Calculated properties

Task: estimate the rev-vdW-DF2 result for NbAu2 (P6/mmm) (-3% biaxial strain in the (11-20) plane).
Answer: atomic volume 16.7 A^3/atom
In experiments on unstrained NbAu2 (P6/mmm), the volume is 16.89 Å³/atom (diffraction).

Task: estimate the PBEsol result for ScZr5Co6 (Immm) (spin-polarized, FM).
Answer: atomic volume 15.3 A^3/atom

Task: estimate the EAM (force field) result for FeCoAl2 (I41/amd).
Answer: atomic volume 13.2 A^3/atom

Task: estimate the BEEF-vdW result for Cu2HfSSe2 (C2/m) (ε_[010] = +2.4%, uniaxial).
Answer: atomic volume 21.2 A^3/atom